First-principles data

Task: estimate the r2SCAN+rVV10 result for InGeTe<sub>2</sub> [R-3m].
Answer: incompressibility 53 GPa

Task: estimate the r2SCAN result for LuCu4Be [P-6m2].
Answer: incompressibility 126 GPa

Q: What does r2SCAN give for BaAu2O4 [I41/a]?
A: The incompressibility is 104 GPa.

Task: estimate the r2SCAN result for Sr<sub>3</sub>Ag<sub>4</sub>Sn<sub>4</sub> [Immm].
Answer: incompressibility 51 GPa

Task: estimate the r2SCAN result for ZrVO<sub>4</sub> [P2/c].
Answer: incompressibility 236 GPa

Task: estimate the r2SCAN result for Fe<sub>6</sub>Ga<sub>2</sub>C [P4/mmm].
Answer: incompressibility 156 GPa

Task: estimate the r2SCAN result for MgZr<sub>4</sub>N<sub>5</sub> [C2/m].
Answer: incompressibility 238 GPa

Q: What does r2SCAN+rVV10 give for In<sub>3</sub>GaO<sub>6</sub> [R-3]?
A: The incompressibility is 182 GPa.

Task: estimate the r2SCAN+rVV10 result for spinel zinc gallate.
Answer: incompressibility 202 GPa
When ZnGa2O4 (Fd-3m) is measured, the bulk modulus is 233 GPa (spinel).

Task: estimate the r2SCAN result for La<sub>3</sub>CdO [Pm-3m].
Answer: incompressibility 65 GPa

Q: What does r2SCAN give for YOsB<sub>2</sub> [Pnma]?
A: The incompressibility is 215 GPa.

Task: estimate the r2SCAN+rVV10 result for Th4SiBi3 [P2/c].
Answer: incompressibility 80 GPa

Task: estimate the r2SCAN result for Ca<sub>3</sub>Co<sub>4</sub>Si<sub>4</sub> [I-43m].
Answer: incompressibility 113 GPa

Task: estimate the r2SCAN+rVV10 result for Sc6FeAs2 [P-62m].
Answer: incompressibility 82 GPa

Task: estimate the r2SCAN result for chalcopyrite zinc germanium phosphide [I-42d].
Answer: incompressibility 84 GPa
In the lab, it shows a bulk modulus of 79 GPa (energy-dispersive x-ray diffraction in a diamond anvil cell).

Q: What does r2SCAN give for Tm2FeCo2 [Immm]?
A: The incompressibility is 102 GPa.

Q: What does r2SCAN give for Na3GaS3 [P21/c]?
A: The incompressibility is 28 GPa.

Q: What does r2SCAN give for MoOF3 [P21/c]?
A: The incompressibility is 19 GPa.

Q: What does PBEsol give for BiTeO<sub>4</sub> [Cc]?
A: The incompressibility is 89 GPa.

Task: estimate the r2SCAN+rVV10 result for B3 aluminum phosphide.
Answer: incompressibility 92 GPa
In experiments on it, the bulk modulus is 95 GPa.

Task: estimate the r2SCAN result for Ti<sub>3</sub>O [P-31c].
Answer: incompressibility 166 GPa

Q: What does r2SCAN+rVV10 give for GeSb<sub>4</sub>Se<sub>4</sub> [P-3m1]?
A: The incompressibility is 35 GPa.

Q: What does r2SCAN give for Sr<sub>2</sub>CuGeSi<sub>2</sub> [Fmmm]?
A: The incompressibility is 64 GPa.

Q: What does r2SCAN give for Ag<sub>2</sub>HgSnTeSe<sub>3</sub> [P1]?
A: The incompressibility is 43 GPa.